Calculated properties

We ran GGA-PBEsol on IrLiSb (F-43m, cubic) and found that its compression modulus is 112 GPa.
We ran r²SCAN on BiGaPt2Zr2 (P-4m2, tetragonal) and found that its compression modulus is 139 GPa.
When NaCu4P2 (R-3m) is calculated with r²SCAN, the compression modulus is 73 GPa.
We ran r²SCAN on CuNi2Mg3H3 (P-3m1, trigonal) and found that its compression modulus is 87 GPa.
We ran r²SCAN on CdHg2PdLi4 (R-3m, rhombohedral) and found that its compression modulus is 47 GPa.
When ZrGeF6 (R3, rhombohedral) is calculated with r²SCAN, the compression modulus is 11 GPa.
When wurtzite ZnO (P63mc, hexagonal) is calculated with r²SCAN, the compression modulus is 150 GPa. Experiment gives it a bulk modulus of 142.6 GPa (wurtzite).
We ran r²SCAN on LuMgCo2B8 (Amm2) and found that its compression modulus is 209 GPa.
We ran r²SCAN on rhombohedral TiBaO3 and found that its compression modulus is 115 GPa. Measurements on it find a bulk modulus of 124 GPa (rhombohedral perovskite, 175 K, high-pressure neutron powder diffraction).
We ran r²SCAN on Be2Pd3Dy (P6/mmm, hexagonal) and found that its compression modulus is 143 GPa.
When Sc4TbS5 (R-3m, rhombohedral) is calculated with r²SCAN, the compression modulus is 106 GPa.
When NbCu2Ga5 (I4/mmm) is calculated with r²SCAN, the compression modulus is 119 GPa.
When TlScMo2O8 (P-3m1) is calculated with r²SCAN+rVV10, the compression modulus is 44 GPa.
When LuLaO3 (Pnma, orthorhombic) is calculated with r²SCAN, the compression modulus is 155 GPa.
We ran r²SCAN on YbCaF4 (P4/nmm, tetragonal) and found that its compression modulus is 90 GPa.
We ran GGA-PBEsol on HoCuAl2 (Cmcm) and found that its compression modulus is 96 GPa.
We ran r²SCAN on HfNa2O3 (C2/m, monoclinic) and found that its compression modulus is 95 GPa.
When GaNaSe2 (Fdd2, orthorhombic) is calculated with r²SCAN+rVV10, the compression modulus is 28 GPa.
We ran r²SCAN+rVV10 on V2O5 (Cc, monoclinic) and found that its compression modulus is 42 GPa. Measurements on V2O5 (Pmmn) find a bulk modulus of 50 GPa.
When ScMnB2 (Pnma) is calculated with r²SCAN, the compression modulus is 151 GPa.
We ran GGA-PBEsol on Cu2Pd5Pr (I4/mmm, tetragonal) and found that its compression modulus is 152 GPa.
We ran r²SCAN on Ni2PrSi2 (I4/mmm, tetragonal) and found that its compression modulus is 133 GPa.
We ran r²SCAN on BaTeF6 (Pm, monoclinic) and found that its compression modulus is 36 GPa.
We ran r²SCAN+rVV10 on MgGa2ZrN4 (R3m) and found that its compression modulus is 187 GPa.